Q: What does HSE06 give for IrVO$_{5}$ [C2/c, no. 15]?
A: The calculated band gap is 1.2 eV.

Q: What does DD-r²SCANH with spin-orbit coupling give for NbO(AsO$_{4}$) [P4/n, no. 85]?
A: The calculated band gap is 5.9 eV.

Task: estimate the DD-r²SCANH with spin-orbit coupling result for K2Hg3Ge2S8 [C2].
Answer: calculated band gap 2.9 eV
Measurements on it find a band gap of 2.7 eV (monoclinic).

Task: estimate the G0W0 with spin-orbit coupling result for AgCdGaTe3 [Cm].
Answer: calculated band gap 0.7 eV

Q: What does r²SCAN+U give for CaLaMnNbO$_{6}$ [Pc, no. 7]?
A: The calculated band gap is 2.4 eV.

Q: What does r2SCAN give for CdAlSbSe [R3m, no. 160]?
A: The calculated band gap is 0.9 eV.

Q: What does HSE06 give for SrCd$_{2}$P$_{2}$ [P-3m1, no. 164]?
A: The calculated band gap is 1.5 eV.
As measured, it has a band gap of 1.29 eV (a direct gap, at 298 K, by photoluminescence, on a powder).

Q: What does r²SCAN+rVV10 give for HfTeSe4 [P2/m]?
A: The calculated band gap is 0.9 eV.

Q: What does G0W0 with spin-orbit coupling give for LaGaTe$_{2}$ [P2$_{1}$/m, no. 11]?
A: The calculated band gap is 1.6 eV.

Task: estimate the HSE06 result for LiSrAs [Pnma, no. 62].
Answer: calculated band gap 1.7 eV

Task: estimate the r²SCANh result for LaCrSbO$_{6}$ [Cc, no. 9].
Answer: calculated band gap 2.1 eV

Task: estimate the HSE06 result for In$_{2}$Te$_{2}$S [Cc, no. 9].
Answer: calculated band gap 2.0 eV

Task: estimate the HSE06 result for Ho$_{2}$SeS$_{2}$ [Immm, no. 71] (remark: 4f levels left out).
Answer: calculated band gap 2.7 eV

Q: What does HSE06 give for Sr$_{3}$Bi$_{5}$O$_{12}$ [Ia-3d, no. 230]?
A: The calculated band gap is 0.0 eV.

Task: estimate the DD-r²SCANH with spin-orbit coupling result for RbLaSi(CN$_{2}$)$_{4}$ [I-4, no. 82].
Answer: calculated band gap 7.4 eV

Task: estimate the r2SCAN result for YTiNbO6 [P21/c].
Answer: calculated band gap 3.8 eV

Task: estimate the HSE06 result for Li$_{7}$TaO$_{6}$ [R3, no. 146].
Answer: calculated band gap 6.2 eV

Q: What does HSE06 give for Mg3N2 [Pn-3m]?
A: The calculated band gap is 2.2 eV.
Measurements on Mg3N2 (Ia-3) find a band gap of 2.8 eV.

Task: estimate the an optimally tuned hybrid with spin-orbit coupling result for Cd$_{2}$Ge$_{2}$As$_{3}$P [C2, no. 5].
Answer: calculated band gap 0.7 eV

Q: What does r²SCANh give for Ba$_{2}$BiScO$_{6}$ [Fm-3m, no. 225]?
A: The calculated band gap is 3.4 eV.

Q: What does r2SCAN give for orthorhombic RuB$_{2}$?
A: The calculated band gap is 0.0 eV.
Experiment gives it a band gap of 0 eV (a metal, no gap).

Task: estimate the DD-RSH-CAM result for LiCN [Pnma].
Answer: calculated band gap 11.0 eV

Q: What does r2SCAN give for Hg1 Li2 Sn1 Te4 [#121]?
A: The calculated band gap is 0.9 eV.

Task: estimate the DD-RSH-CAM with spin-orbit coupling result for Na$_{5}$GaGe$_{2}$ [P2$_{1}$/m, no. 11].
Answer: calculated band gap 0.5 eV